Computed values

compound  space group  system  method  remark  result  lab value
orthorhombic VTa2Si6  C222  -  PET-MAD-S 1.6 (machine-learned potential)  without LO-TO splitting  highest zone-center phonon frequency 424 cm⁻¹  -
monoclinic Ga4In4As6SbP  Pm  -  PBEsol  -  mean distance from Sb to its 4 nearest neighbours 2.738 Å; mean distance from P to its 4 nearest neighbours 2.539 Å  -
ThCr2Si2-type LaCo2P2  I4/mmm  (101) surface, 7.1 Å film  PBEsol  -  work function 4.26 eV  -
rhombohedral B12AsP  R3m  neutral B vacancy (VB) (site 3 of 4), 56-atom supercell, elemental reference states  r2SCAN+D3(BJ)  doubtful: it includes the strain energy of another functional's geometry  formation energy 5.20 eV  -
monoclinic TiHfSi8C10  Cm  -  PBE  -  hole mass (harmonic mean over directions) 0.804 m_e; energy of mixing from TiSi4C5 and HfSi4C5 in the Imm2 structure 0.268 meV/atom  -
rhombohedral GeSb2Se2Te2  R3m  2D sheet, layer number N = 1  PBEsol  doubtful  ionization potential 5.19 eV  -
tetragonal Al12MoWTi2  I4/mmm  neutral Ti vacancy (VTi), supercell of 32 atoms  PBEsol  -  density of states within about 0.4 eV of the Fermi level 0.397 states/eV per atom  -
monoclinic GaInSc2N4  P2_1/m  (0 1 0) surface, 7.9 Å thick film  r²SCAN  doubtful: it includes the strain energy of another functional's geometry  surface energy 2.31 J/m²  -
BiSbTe3  P2/m  -  HSE06  -  calculated band gap 0.34 eV  -
orthorhombic magnesium aluminate (MgAl2O4)  Imma  neutral O vacancy (VO) (next to 3 Al and 1 Mg), supercell of 28 atoms  PBEsol  -  mean outward shift of the defect site's first shell of neighbours -0.019 Å; largest shift of a host atom 0.098 Å  -
Li2VAlO4  Pmmn  neutral V-on-Li antisite, 32-atom cell  PBEsol  -  calculated gap between filled and empty levels 0.000 eV  -
rhombohedral LaAlO3  R-3c  -  MACE-MPA-0 (machine-learned potential)  -  volume 11.2 Å³ per atom  volume 10.85 Å³/atom (diffraction)
orthorhombic NiPdSi2  Pmn2_1  (1 0 0) surface, 3.4 Å thick film  PBE  -  surface energy 1.37 J/m²  -
wolframite-type scandium tantalate  P2/c  -  MACE-MPA-0 (machine-learned potential)  -  formation energy -3.37 eV per atom  -
monoclinic SnGe2N4  P2_1/m  -  PBEsol  -  mean distance from Sn to its 4 nearest neighbours 2.018 Å; mean distance from Ge to its 4 nearest neighbours 1.854 Å  -
rhombohedral Si2CGe  R3m  (11-20) surface, 6.7 Å thick film  PBEsol  -  mean distance to the nearest neighbour 2.005 Å; distance between the film's outermost nuclei 6.728 Å; shortest distance between two atoms 1.835 Å  -